crystal  space group  system  functional  remark  elastic Debye temperature [K]  lab value
In2Ga4AlP7  Imm2  -  PET-OMat-S+D3(BJ) (machine-learned potential)  -  380.2  -
löllingite-type ruthenium diarsenide  -  -  r2SCAN+rVV10  -  491.8  -
Cu3Au-type PtNi<sub>3</sub>  -  -  PBE  -  387.7  -
CaZnO<sub>2</sub>  C2/m, #12  -  PBEsol  -  520.2  -
ZrAg  R-3m, #166  -  MEAM (force field)  -  249.9  -
scandium mononitride (ScN)  P6<sub>3</sub>/mmc, #194  NiAs-type input structure  PBE  -  782.5  ScN (Fm-3m): Debye temperature 721 K
silver indium telluride (AgInTe<sub>2</sub>)  P-4m2, #115  -  PBEsol  -  159.6  AgInTe2 (I-42d): Debye temperature 156 K (calorimetric, low-temperature heat capacity)
MoCo3  Pm-3m  on the lattice of NbCo3  PBEsol  -  554.2  -
YBi<sub>2</sub>O<sub>4</sub>Cl  P4/mmm, #123  -  PBE  -  276.0  -
GaAl<sub>4</sub>As<sub>5</sub>  Cm, #8  -  MACE-MPA-0 (machine-learned potential)  -  347.7  -
SrMgS2  R-3m  -  PBEsol  -  389.3  -
SnSi<sub>4</sub>Ge<sub>5</sub>  I-4m2, #119  -  GFN1-xTB (tight binding)  -  330.9  -
In<sub>2</sub>Ga<sub>2</sub>NAs<sub>3</sub>  Pm, #6  -  PBEsol  doubtful  287.4  -
PtSeTe  P3m1, #156  -  optB88-vdW  -  184.2  -
austenite (iron)  -  -  PBE  not the ground state  597.2  Fe (Im-3m): Debye temperature 453 K (calorimetric, heat capacity Debye fit)
Cd2SSe  P-4m2  -  PBEsol  -  198.8  -
In<sub>3</sub>P<sub>2</sub>As  Pmm2, #25  -  GFN1-xTB (tight binding)  -  222.5  -
YLiOS  P3m1  -  PBE  -  362.1  -
Al<sub>4</sub>P<sub>3</sub>As  Amm2, #38  -  SevenNet-l3i5 (machine-learned potential)  -  453.9  -
VNbC<sub>2</sub>  P4/mmm, #123  -  PBEsol  -  856.0  -
BiTaSe<sub>4</sub>  C2/c, #15  -  PET-MAD-S 1.6 (machine-learned potential)  doubtful: it relaxed to a cell whose proportions differ from the given one's by over 8%  166.5  -
TaFe<sub>3</sub>  Fm-3m, #225  -  WC  -  393.7  -
In6PAs4Sb  Pm  -  PET-OMAD-S+D3(BJ) (machine-learned potential)  -  225.6  -
Ga<sub>2</sub>AlAs<sub>3</sub>  P3m1, #156  -  PET-MAD-S 1.6+D3(BJ) (machine-learned potential)  -  339.8  -